Mg2V2O7 (magnesium pyrovanadate) (C2/m), -1.5% (100) biaxial strain, out-of-plane dimension fixed; revM11; computed minimum direct band gap 9.914 eV
HfGe (Pnma); r²SCAN; min. optical phonon freq. at Γ (imag. as negative) 73.40 cm-1
SnWMoS6 (Cm); r²SCAN+D3(BJ); formation energy per atom -0.65 eV atom⁻¹
Co3InN (Pm-3m), at the lattice parameters of Co3PdN; M06-SX; computed VBM–CBM gap 0.00 eV
HfZr2VN4 (I4/mmm), at the lattice parameters of HfZr2NbN4; HSE; D(E) averaged from about 0.2 eV below to about 0.2 eV above E_F 0.253 states/eV per atom; DOS spin polarization near E_F 13.85 %; largest atomic spin magnetic moment 2.125 μB
Sc2Au3In2 (R-3m), at the lattice parameters of Sc2Rh3In2; GGA-PBEsol; phonon-limited in-plane resistivity ρ_ab at 300 K 88.61 μΩ-cm; phonon-limited resistivity along the c axis at 300 K 19.85 μΩ-cm; dimensionless electron–phonon coupling λ_el-ph 0.742; electron MFP at 300 K 3.600 nm
NbO (niobium monoxide) (Pm-3m); HSE03; D(E) averaged from about 0.2 eV below to about 0.2 eV above E_F 0.280 states/eV per atom
HfSeH2 (R3m), on the lattice of HfSH2; LDA (remark: doubtful: the gap is so narrow that the bands may be crossed or inverted); computed minimum direct band gap 0.228 eV
BaAlInO4 (P63); PBEsol+D3(BJ); average volume per atom 16.4 Å3/atom
ZnSe (zinc selenide), [110] axis strained uniaxially by +1.5%; mBEEF; average volume per atom 23.2 Å3/atom [experiment: unstrained ZnSe (F-43m): volume = 22.55 Å³/atom (diffraction)]
MgBi2F8 (C2/m); SevenNet-l3i5 (machine-learned potential); bulk elastic modulus 61 GPa
ordered Mg0.5Hg0.25Zn0.25S (P3m1); PET-OMat-S (machine-learned potential); formation energy per atom -0.93 eV atom⁻¹
TiCuGa2 (P4/mmm); HSE; D(E) averaged from about 0.2 eV below to about 0.2 eV above E_F 0.293 states/eV per atom; mean Fermi velocity ⟨v_F⟩ 6.664 10⁵ m/s; Hill-averaged shear modulus G_H 74.11 GPa; Young's modulus (Voigt–Reuss–Hill average) 185.7 GPa; C11 204.9 GPa; C12 86.93 GPa
TaRhCoZn (I-4m2), at 20 GPa; GGA-PBEsol (remark: without LO-TO splitting); top zone-centre optical mode 265 cm-1
MgZnSe2 (R3m), +3% biaxial strain in the (0001) plane, other dimensions held; SOGGA11-X; computed minimum direct band gap 4.149 eV
K2NiF4-type barium orthostannate; HSE; computed VBM–CBM gap 4.34 eV
Cs2SiS3 (C2/m), -2.25% uniaxial strain along [010], other dimensions held; SCAN0; computed VBM–CBM gap 4.97 eV
MoIr5 (Cmmm), external pressure of 16 GPa; PET-OMat-S (machine-learned potential); min. optical phonon freq. at Γ (imag. as negative) 120.0 cm-1
Te4As3PI4 (P3m1), under uniaxial strain of +2.4% in the [1-100] direction, other dimensions fixed; HSE06+D3(BJ); computed VBM–CBM gap 1.28 eV
Ta2Li (P21/m), at 10 GPa; MS-PBEl (remark: doubtful: the cell isn't fully relaxed); computed VBM–CBM gap 0.00 eV
ordered Mg0.2Zn0.8O (I4/mmm), -0.75% equibiaxial strain in (100); rigid-ion Morse (force field); average volume per atom 9.1 Å3/atom
MgLu2HfO6 (R-3); GGA-PBEsol (remark: doubtful); hole effective mass m_h* harmonically averaged over directions 4.007 m0
Pt3In (Cmmm); r²SCAN; dimensionless electron–phonon coupling λ_el-ph 0.233; electron MFP at 300 K 11.38 nm
ordered TaGa0.5Al0.5 (C2); GGA-PBEsol; D(E) averaged from about 0.4 eV below to about 0.4 eV above E_F 0.445 states/eV per atom; highest zone-center phonon frequency of the computed cell 355.8 cm-1
Zr2AgGa (P4/mmm); GGA-PBEsol; intrinsic resistivity at 300 K 26.9 μΩ-cm
SrMgPd2 (R-3m); GGA-PBEsol; C13 21.41 GPa; C33 67.62 GPa; C44 18.81 GPa; polarization-averaged intraband plasma energy 4.953 eV; in-plane Drude plasma frequency 5.486 eV; c-axis Drude plasma frequency 3.660 eV
Rh3NiGa2 (P-3m1); GGA-PBEsol; average volume per atom 13.0 Å3/atom
HfZr2RuN4 (P-6m2), at the lattice parameters of HfZr2TiN4; LDA; computed VBM–CBM gap 0.00 eV
RhPt2Sn2 (P-3m1); AM05; formation energy per atom -0.32 eV atom⁻¹
TiCoPtGa (I-4m2), at 2 GPa; MACE-MPA-0 (machine-learned potential); average volume per atom 13.8 Å3/atom
YPd (Cmcm), at the lattice parameters of YNi; r²SCAN (remark: without LO-TO splitting); top zone-centre optical mode 204 cm-1
In3AlAs2Bi2 (P3m1); GGA-PBEsol; C44 14.55 GPa; VRH Poisson's ratio 0.332; isotropic aggregate V_P 3.284 km s⁻¹; transverse elastic wave velocity in the polycrystal 1.647 km s⁻¹; Debye temperature Θ_D from the average sound velocity 174.6 K